Within r²SCAN+U, LaTi(BO3)2 (space group P-1, No. 2) is found to have a cell volume per atom of 11.5 Å3/atom.
Cr2(SO4)3 (space group R-3, No. 148) was studied in r²SCAN+U, where its cell volume per atom equals 12.4 Å3/atom. In experiments on it, the volume is 12.30 Å³/atom (diffraction).
Within r2SCAN meta-GGA, copper germanide (Cu3Ge) (space group P6_3/mmc, No. 194) is found to have a cell volume per atom of 13.3 Å3/atom.
Within r2SCAN meta-GGA, thortveitite-type Sc2Ge2O7 is found to have a cell volume per atom of 12.5 Å3/atom.
Within HSE06 hybrid DFT, lithium copper vanadium oxide (LiCu2VO4) (space group Pmn2_1, No. 31) is found to have a cell volume per atom of 11.4 Å3/atom.
Within r2SCAN meta-GGA, Rh4AgIn5 intermetallic (space group P4/m, No. 83) (spin polarisation off) is found to have a cell volume per atom of 17.2 Å3/atom.
cadmium zinc sulfide (Cd3ZnS4) (space group Pmn2_1, No. 31) was studied in r²SCAN+rVV10, where its cell volume per atom equals 23.5 Å3/atom.
Within r²SCAN+rVV10, Er2HfS5 (space group Pnma) is found to have a cell volume per atom of 19.6 Å3/atom.
BeSiO3 (space group R-3c, No. 167) was studied in r2SCAN meta-GGA, where its cell volume per atom equals 7.3 Å3/atom.
RaAg2GeS4 (space group I222, No. 23) was studied in r2SCAN meta-GGA, where its cell volume per atom equals 24.9 Å3/atom.
BaMgO2 (space group P3121) was studied in r2SCAN meta-GGA, where its cell volume per atom equals 17.0 Å3/atom.
Within r2SCAN meta-GGA, B6TeO12 (space group R-3, No. 148) is found to have a cell volume per atom of 14.1 Å3/atom.
Within r²SCAN+rVV10, thallium mercury sulfide (Tl2HgS2) (space group I4/mmm, No. 139) is found to have a cell volume per atom of 30.1 Å3/atom.
Within r2SCAN meta-GGA, Ga2GeO5 (space group P2/m) is found to have a cell volume per atom of 10.5 Å3/atom.
Within r2SCAN meta-GGA, Ra2HfSi2O8 (space group P4bm) is found to have a cell volume per atom of 15.8 Å3/atom.
NiRu(BO3)2 (space group R-3, No. 148) was studied in r²SCAN+U, where its cell volume per atom equals 9.0 Å3/atom.
Within HSE06 hybrid DFT, Zn2GeSiAs4 (space group P2221) is found to have a cell volume per atom of 22.2 Å3/atom.
BeB2CN4 (space group I-42m, No. 121) was studied in r2SCAN meta-GGA, where its cell volume per atom equals 6.0 Å3/atom.
PtVB5As2P4O26 (space group P2, No. 3) was studied in r2SCAN meta-GGA, where its cell volume per atom equals 11.7 Å3/atom.
Within r2SCAN meta-GGA, titanium iron aluminum silicide (Ti2Fe7Al2Si) (space group Immm, No. 71) is found to have a cell volume per atom of 11.6 Å3/atom.
lanthanum arsenide (La4As3) (space group I4/mmm, No. 139) was studied in r²SCAN+rVV10, where its cell volume per atom equals 29.2 Å3/atom.
Within r²SCANh, Ga5Si2As5 (space group P-421c) is found to have a cell volume per atom of 23.0 Å3/atom.
magnesium cadmium telluride (Mg3CdTe4) (space group Pmn2_1, No. 31) was studied in HSE06 hybrid DFT, where its cell volume per atom equals 34.2 Å3/atom.
SbTe5 (space group R-3m, No. 166) was studied in rev-vdW-DF2, where its cell volume per atom equals 32.0 Å3/atom.